First-principles data

Calculations on GeSi₅C₂ in Pmm2 (+1.2% uniaxial strain along [100]) with PBEsol yield a DOS near EF (about ±0.2 eV) of 0.122 states/eV per atom, an energy relative to the unstrained structure of 0.495 meV per atom and a σ (uniaxial, tension positive) of 0.692 GPa. Calculations on silver iodate in R3m with r²SCAN (remark: doubtful: two programs disagree under PBEsol) yield a formation energy from the elements of -0.24 eV/atom. As measured, AgIO3 (Pca21) has a formation enthalpy of -42.02 kcal/mol (298 K). With PBEsol, we obtain for Rh2CuPb in Fm-3m a lowest ω_opt(Γ) (< 0 if imaginary) of 148.7 cm⁻¹. With HSE06, we obtain for alpha′-InAg₃ (-1% uniaxial strain along [111]) a computed band gap of 0.00 eV. With HSEsol, we obtain for CuSrAsF in P4/nmm a cell volume per atom of 17.6 Å^3/atom. Calculations on GdAsO4 in I41/amd (+2.25% shear strain between [110] and [001]) with PBEsol yield a computed band gap of 3.64 eV. With LDA, we obtain for Mg₂Si₂PSbAs₂ in C2 an electron band mass of 0.24 m0. With HSE06, we obtain for SnGe₅C₂ in R3m (-0.75% biaxial strain in the (0001) plane) a DOS near EF (about ±0.2 eV) of 0.055 states/eV per atom, an energy relative to the unstrained structure of 1.321 meV per atom and an average in-plane stress (tensile positive) of -1.573 GPa. Calculations on InPt2Te3 in P-3m1 with LDA (remark: doubtful: it includes the strain energy of another functional's geometry) yield a formation energy from the elements of -0.20 eV/atom. With PET-OMAD-S (machine-learned potential), we obtain for AuNaRb₃ICl₂ in Pm (+2.25% shear strain between [100] and [010]) an energy relative to the unstrained structure of 0.344 meV per atom and a shear stress τ of 0.136 GPa. With LDA+U, we obtain for the strontium europium gold phosphide SrEuAu₂P₂ in Imm2 a magnetization M of 1.17 μB per atom. With r²SCAN+D3(BJ), we obtain for TiAgNaRb₂Se₄ in C222 (remark: doubtful: the cell and its end members may not have kept one structure) a mixing enthalpy with respect to C222 Rb₂Ag₂TiSe₄ and C222 Rb₂Na₂TiSe₄ of -5.592 meV per atom. Calculations on HgPbSeTe in P-6m2 with rVV10 yield a cell volume per atom of 39.0 Å^3/atom. With r²SCAN+D3(BJ), we obtain for IrNaAgKH₆ in F-43m an electron band mass of 0.54 m0. With MS-PBEl, we obtain for Ta₂Al₃ intermetallic in C2/m (on the lattice of V2Al3) a DOS near EF (about ±0.2 eV) of 0.411 states/eV per atom. Calculations on HfWSe2Te2 in P3m1 (on the lattice of VWSe2Te2) with MS-PBEl yield a DOS near EF (about ±0.2 eV) of 0.382 states/eV per atom. Calculations on the strontium zinc cadmium arsenide Sr₄ZnCdAs₄ in Cm with PBEsol (remark: without LO-TO splitting) yield a maximum zone-center phonon frequency (no LO-TO splitting) of 193 cm⁻¹. With N12, we obtain for LaZrBi in P4/nmm a formation energy from the elements of -0.64 eV/atom. With MACE-MPA-0 (machine-learned potential), we obtain for the strontium scandium tantalum oxide Sr₂ScTaO₆ in P4/mmm a formation energy from the elements of -3.31 eV/atom. With PBEsol, we obtain for Cs2AcLaTeS3 in Pm a cell volume per atom of 35.2 Å^3/atom. Calculations on Sr2Zn3CdO6 in C2 with r²SCAN yield an electron band mass of 0.28 m0. Calculations on 3R-CuScO₂ (+1.5% biaxial strain in the (11-20) plane) with vdW-DF3-opt1 (remark: without LO-TO splitting) yield a maximum zone-center phonon frequency (no LO-TO splitting) of 667 cm⁻¹. With TM, we obtain for NbMoW₁₀ intermetallic in P-1 (remark: doubtful: it includes the strain energy of another functional's geometry) a formation energy from the elements of -0.02 eV/atom. With PBEsol, we obtain for the potassium thallium indium bromide KTl₂InBr₄ in P2/m a ΘD (elastic) of 119.9 K. Calculations on lanthanum fluoride selenide in R-3m with PET-MAD-S 1.6 (machine-learned potential) yield a bulk elastic modulus of 45 GPa. With LDA, we obtain for the rubidium sodium hydride RbNaH₂ in Amm2 a formation energy from the elements of -0.21 eV/atom. Calculations on aluminum vanadate in F-43m with r²SCAN (remark: doubtful) yield a harmonic average of the effective mass of holes over crystal directions of 1.819 m0. Calculations on Cu₃RhAl₄ intermetallic in Im-3m with r²SCAN+rVV10 yield a DOS near EF (about ±0.4 eV) of 0.217 states/eV per atom. With r²SCAN+SOC, we obtain for Au3Ag in Pmm2 (at 1.5 GPa) a cell volume per atom of 17.2 Å^3/atom. With LDA, we obtain for Hg₂Rb₂TeSe in C2/m (remark: doubtful: it includes the strain energy of another functional's geometry) a formation energy from the elements of -0.52 eV/atom. With r²SCAN, we obtain for PtAl intermetallic in P4/nmm a formation energy from the elements of -1.03 eV/atom. Experiment gives PtAl (P213) a formation enthalpy of -199.9 kJ/mol, or -1.036 eV/atom (quoted from the de Boer and Pretorius compilations). Calculations on Hg₄Pb₂Se₃S₃ in P1 (+1% biaxial strain in the (001) plane) with PBEsol yield a cell volume per atom of 29.0 Å^3/atom.